InAlP2 (P3m1), Pb substituting for In, 11.1% Pb | revPBE | computed widest DOS gap near the Fermi level EF 0.667 eV | computed ε(lowest unoccupied) − ε(highest occupied) 0.000 eV [experiment: In0.5Al0.5P (zincblende random alloy, F-43m): smallest direct gap 2.6 eV (film, low-temperature optical absorption)]
monoclinic Cr2MoS6 (C2/m), isolated sheet, thickness of 2 layers | PBE+D3(BJ) | cleavage energy 0.58 J/m2
cubic FeW3 (Fm-3m) | PBEsol | mass density 17.26 g/cc | mean nearest-neighbour distance 2.667 angstrom | a 6.160 angstrom | mean nearest-neighbour (NN) distance of tungsten for a coordination number of 8 2.667 angstrom | mean nearest-neighbour (NN) distance of iron for a coordination number of 8 2.667 angstrom
(100) orthorhombic VCoSi surface (Pnma), 6.0 Å thick | PBE (remark: doubtful) | average DOS within approximately ±0.2 eV of the Fermi level 0.858 states/eV per atom
In3Ga2P3SbAs (Pm) | PBEsol (remark: doubtful: it includes the strain energy of another functional's geometry) | alloy formation enthalpy from the Cm parent compounds In3Ga2P3As2 and In3Ga2P3Sb2 1.640 meV atom⁻¹
hexagonal NbWS4 (P-6m2), neutral W on the Nb site (WNb), 24-site supercell, all Δμ = 0 relative to the elemental phases | PBE+D3(BJ) | formation energy E_f 0.54 eV
monoclinic Ge2SSe (P21/m), Sb dopant on a Se site (SbSe), with 25% antimony | rev-vdW-DF2 | computed ε(lowest unoccupied) − ε(highest occupied) 0.000 eV
(100) γ-TaNO surface, 6.2 Å thick | RPBE | conduction band minimum below the vacuum level 4.97 eV
tetragonal SrCu2Ge2 (I4/mmm) | PBEsol | heat of formation -0.41 eV/atom
hexagonal WO2 (P63/mmc), neutral O vacancy (VO), periodic cell with 24 atoms | HSE06@PBE | computed widest DOS gap near the Fermi level EF 0.967 eV | computed ε(lowest unoccupied) − ε(highest occupied) 0.967 eV
trigonal GeSi2C2Sn (P3m1) | r²SCAN+rVV10 | average DOS within approximately ±0.4 eV of the Fermi level 0.101 states/eV per atom
trigonal Al4N3P (P3m1), neutral Li interstitial (Li(i)), periodic cell with 32 atoms | PBEsol | maximum atomic displacement in the host lattice 0.328 angstrom
In2SeS, Sb dopant on a Se site (SbSe) in a sheet, 1 out of 8 | HSE06 (remark: doubtful) | conduction band minimum below the vacuum level 5.43 eV
clinopyroxene MgGeO3 (C2/c), (001) surface, 5.1 Å film | PBE+D3(BJ) (remark: doubtful: the cells may differ in a second way, such as a distortion that only some of them made, so their differences needn't come from the stated change) | ionisation energy 6.16 eV
hexagonal RuNiAl6 (P-6m2), neutral Ni on the Al site (NiAl) (next to 7 Al, 1 Ni and 3 Ru), 32-site supercell, all Δμ = 0 relative to the elemental phases | LDA | formation energy E_f -1.04 eV
(100) orthorhombic Ti2SeS surface (Imm2), 6.6 Å thick | rVV10 (remark: doubtful: it includes the strain energy of another functional's geometry) | surface formation energy 1.51 J/m2
trigonal In2GaP2As (P3m1), Ge dopant on an As site (GeAs), 1 out of 4 | HSEsol (remark: doubtful) | net spin magnetisation per cell 0.000 Bohr magnetons | maximum local spin moment 0.000 Bohr magnetons
hexagonal Al2SSe (P-6m2) | PBE+D3(BJ) | atomic volume 23.0 Å³/atom
1T-HfSe2 | PET-OMat-S+D3(BJ) (machine-learned potential) | atomic volume 24.3 Å³/atom
trigonal Ta2NbWC4 (P3m1), neutral W vacancy (VW), 32-site supercell, all Δμ = 0 relative to the elemental phases | PBEsol | formation energy E_f 3.89 eV
(100) orthorhombic ZrTiO4 surface (Pmma), 3.9 Å thick | r2SCAN | conduction band minimum below the vacuum level 4.13 eV
trigonal Nb2W2S5Se3 (P3m1), neutral S on the W site (SW) (next to 3 S and 3 Se), periodic cell with 36 atoms | PBE+D3(BJ) | average outward displacement of the defect's nearest neighbors 0.132 angstrom | maximum atomic displacement in the host lattice 0.189 angstrom
NaS (P31m), neutral H interstitial, 36-atom cell, S-rich | vdW-DF-cx (remark: doubtful: it includes the strain energy of another functional's geometry) | formation energy E_f 0.46 eV
trigonal ScGaN2 (P3m1) | MACE-MPA-0 (machine-learned potential) | atomic volume 13.1 Å³/atom
MgCd2S3 (Pmn21) | PET-MAD-S 1.6 (machine-learned potential) | heat of formation -1.11 eV/atom
(010) monoclinic Nb5VN3 surface (Cm), 18.2 Å thick | PET-OMat-S (machine-learned potential) | surface formation energy 2.40 J/m2
monoclinic CoPdSi2 (P21/m) | PBE | heat of formation -0.54 eV/atom
CsHF2, (100) film, about 9 Å thick (on the ordered crystal's own axes), with Cl for the outermost F | PBEsol | computed E_gap 4.89 eV
SiC (P-6m2), neutral O interstitial, 36-atom cell | rev-vdW-DF2 (remark: doubtful: the moment doesn't fit the electron count, so bands are partly filled on this k-mesh) | net spin magnetisation per cell 0.754 Bohr magnetons | maximum local spin moment 0.113 Bohr magnetons
GdPt3, slab cut parallel to the (111) plane, thickness ≈ 9 Å | rVV10+U | average DOS within approximately ±0.2 eV of the Fermi level 0.914 states/eV per atom | spin polarisation near the Fermi level -1.09 % | maximum local spin moment 6.896 Bohr magnetons
(001) monoclinic SnGeO4 surface (P21/c), 7.5 Å thick | PBE | computed E_gap 0.83 eV
(010) orthorhombic Sn3Ge2Pb surface (Imm2), 20.1 Å thick | PBEsol | average DOS within approximately ±0.2 eV of the Fermi level 0.233 states/eV per atom